Simulation summary

crystal; space group; system; observed; method; remark; result
ScAlN2; P4/mmm; -; -; DFT-PBE; -; calculated smallest direct gap 0.756 eV
Hf2ZrSi3N8; P1; -1% (010) biaxial strain; -; MACE-MPA-0+D3(BJ) (machine-learned potential); -; "energy relative to the unstrained cell 2.233 meV/atom; mean in-plane stress, positive in tension -3.184 GPa"
Ag2TaSbO6; R-3; -; -; SevenNet-l3i5 (machine-learned potential); -; lowest optical phonon at the zone centre (negative if imaginary) 72.73 cm⁻¹
hexagonal ZnS; -; -; volume 19.81 Å³/atom (diffraction); DFT (LDA); -; volume 18.7 Å³ per atom
InAl3P4; R3m; -0.75% (10-10) biaxial strain; -; mBJ; -; mean electron effective mass 0.39 electron masses
WPI; -; two-dimensional (2D) nanosheet, -1.5% in-plane biaxial strain; -; DFT-PBE; -; "energy relative to the unstrained cell 5.304 meV/atom; mean in-plane stress, positive in tension -1.703 N/m"
wurtzite LiCl; -; -1.6% (0001) biaxial strain; unstrained LiCl (rock salt, Fm-3m): band gap 9.4 eV (mostly low-temperature values); HSE06@PBE; -; calculated smallest direct gap 7.415 eV
CoSBr; Pmmn; -; -; rev-vdW-DF2; -; volume 19.5 Å³ per atom
GeBi2Sb2Te7; P3m1; -; -; rev-vdW-DF2; -; "lattice constant a 4.346 Å; lattice constant c 23.82 Å; density 6.935 g/cm³; mean distance to the nearest neighbour 3.055 Å; shortest distance from Sb to its first shell of neighbours 3.032 Å; longest distance from Sb to its first shell of neighbours 3.199 Å"
HfO2; Pca21; uniaxially strained by +2% along [100]; -; DFT-PBE; -; "hole mass (harmonic mean over directions) 2.071 m_e; energy relative to the unstrained cell 3.565 meV/atom; uniaxial stress, positive in tension 5.088 GPa"
NbWS4; -; two-dimensional (2D) nanosheet; -; DFT-r2SCAN; -; work function 6.07 eV
trigonal Se; P3221; (0001) plane strained biaxially by +1%, remaining dimensions unchanged; -; MACE-MPA-0+D3(BJ) (machine-learned potential); doubtful: it relaxed to a cell whose proportions differ from the given one's by over 8%; "energy relative to the unstrained cell 0.679 meV/atom; mean in-plane stress, positive in tension 0.366 GPa"
PtPd2NiSi2; P-4m2; -; -; PET-OMat-S (machine-learned potential); -; "shear modulus (Hill average) 41.43 GPa; Young's modulus (Hill average) 114.9 GPa; elastic constant C11 227.7 GPa; elastic constant C12 134.2 GPa; elastic constant C13 144.2 GPa; elastic constant C33 219.5 GPa"
K2Se3; Cmc21; -1% (010) biaxial strain; -; DFT (LDA); without LO-TO splitting; highest zone-center phonon frequency 235 cm⁻¹
PbRuO4; Cmmm; at 12 GPa; -; MACE-MPA-0 (machine-learned potential); -; volume 12.0 Å³ per atom
rutile-type SiO2; -; sheared by +2.4% between the [100] and [001] axes; -; DFT-PBEsol; -; "energy relative to the unstrained cell 3.342 meV/atom; shear stress 5.608 GPa"